rock-salt potassium bromide (space group Fm-3m); HSE06+D3 (remark: without LO-TO splitting); highest-frequency Γ mode without LO–TO splitting: 127 1/cm; vs measured: KBr (Fm-3m): highest zone-centre phonon 115 cm⁻¹ (film, far-infrared transmission)
rock-salt MnO (space group Fm-3m); vdW-DF-cx (remark: without LO-TO splitting); highest-frequency Γ mode without LO–TO splitting: 282 1/cm; vs measured: highest zone-centre phonon 267.8 cm⁻¹ (rock salt, paramagnetic, single crystal, 300 K, inelastic neutron scattering)
spinel zinc cobaltite; AM05 (remark: without LO-TO splitting); highest-frequency Γ mode without LO–TO splitting: 692 1/cm; vs measured: ZnCo2O4 (Fd-3m): highest zone-centre phonon 717.8 cm⁻¹ (film, resonance Raman)
rock-salt NaCl (space group Fm-3m); LDA (remark: without LO-TO splitting); highest-frequency Γ mode without LO–TO splitting: 189 1/cm; vs measured: NaCl (Fm-3m): highest zone-centre phonon 164 cm⁻¹ (film, far-infrared transmission)